Computed values

[r2SCAN] Gd₂Fe₁₂P₇ in Pm, (001) slab: surface energy = 1.61 J/m2
[r2SCAN] K4ZnW3O12 in P-1: volume = 17.7 Å³/atom [measured: volume 17.56 Å³/atom (diffraction)]
[r2SCAN] SrYScTe4 in P2/m: bulk modulus = 34 GPa
[r2SCAN] SrTi₄O₉ in Pmmn: shear modulus = 38 GPa, Young's modulus = 102 GPa
[r2SCAN] Pr₆IrO₁₂ in R3̄, (0001) slab: surface energy = 0.81 J/m2
[strained cells' levels (r²SCAN, without spin-orbit coupling)] Mg₂Ga₂Te₂S₃ in P3̄m1: holes' deformation potential = 2.7 eV
[r2SCAN] YAu in Cmcm: formation energy = -0.96 eV/atom
[r2SCAN] TiVCu in P4/nmm: volume = 14.0 Å³/atom
[r²SCANh] Rb₂ThMo₃O₁₂ in C2/c: static dielectric constant = 9.2
[r²SCAN+U] Cu₃ZnV₄O₁₄ in P1: theoretical Kane energy of the transition across the least direct gap = 0.01 eV, theoretical height of the onset of absorption above the band gap = 0.29 eV, birefringence at 589 nm = 0.334, refractive index at 589 nm = 2.48
[r2SCAN] Fe₈Al₂Ge in C2/m: theoretical band gap = 0.00 eV
[r²SCAN+rVV10] antiperovskite La₃AlN in Pm3̄m: density = 5.80 g/cm³, energy above competing phases = -62 meV/atom, cohesive energy = 5.14 eV/atom, states at Fermi level = 0.46 per eV per atom
[PBEsol] chalcopyrite AGS in I4̄2d, temperature: 300: lattice thermal conductivity along c at 300 K by the Boltzmann equation in PBEsol = 1.24 W/(m K) [measured: thermal conductivity 1.4 W/(m K) (along c, 293 K)]
[r2SCAN] MnPtO₄ in I4₁md: largest atomic moment = 2.40 μB, magnetisation = 0.00 T, lead of parallel spins over the best other order = -30 meV per magnetic atom
[r2SCAN] LaAg₄Si₂ in Cmmm, (151) slab: surface energy = 1.11 J/m2
[HSE06] CuAlSeS in Cc: magnetic moment = 0.00 μB/atom
[DD-RSH-CAM with spin-orbit coupling] wurtzite InP in P63mc: theoretical band gap = 1.44 eV [measured: InP (P63mc): band gap 1.42 eV (nanostructure, 300 K, photoluminescence)]
[r2SCAN] BaZn₂(PO₄)₂ in P2₁/c: density = 3.96 g/cm³, energy above competing phases = -35 meV/atom, cohesive energy = 5.16 eV/atom
[r2SCAN] SrNb₄O₁₀ in P1: magnetic moment = 0.00 μB/atom
[r²SCAN+rVV10] spinel cadmium selenochromite: density = 5.67 g/cm³, energy above competing phases = -27 meV/atom, cohesive energy = 3.62 eV/atom [measured: density 5.68 g/cm³ (spinel)]
[r²SCAN, for the best-conducting or the mean polarisation] K₂SnBi in Pbcm, wavelength: 633, thickness: 10: energy of the lowest plasmon for the best-conducting or the mean polarisation = 1.28 eV
[PBEsol] Bi₂O₂S (bismuth oxysulphide) in Pnnm, temperature: 300: lattice thermal conductivity in its best direction at 300 K by the Boltzmann equation in PBEsol = 2.65 W/(m K), mean lattice thermal conductivity with one isotope of each element at 300 K by the Boltzmann equation in PBEsol = 2.27 W/(m K), share of the heat-carrying phonons' scattering that is by four-phonon collisions at 300 K by the Boltzmann equation in PBEsol = 18.9 %, free path beyond which half of the heat is carried at 300 K by the Boltzmann equation in PBEsol = 3.0 nm, lattice thermal conductivity along a at 300 K by the Boltzmann equation in PBEsol = 2.65 W/(m K), lattice thermal conductivity along b at 300 K by the Boltzmann equation in PBEsol = 1.52 W/(m K)
[PBEsol] SrCoGa₄ in Pmma, (001) slab, no spin: surface energy = 0.85 J/m2
[HSE06] KCuS in Pnma: magnetic moment = 0.00 μB/atom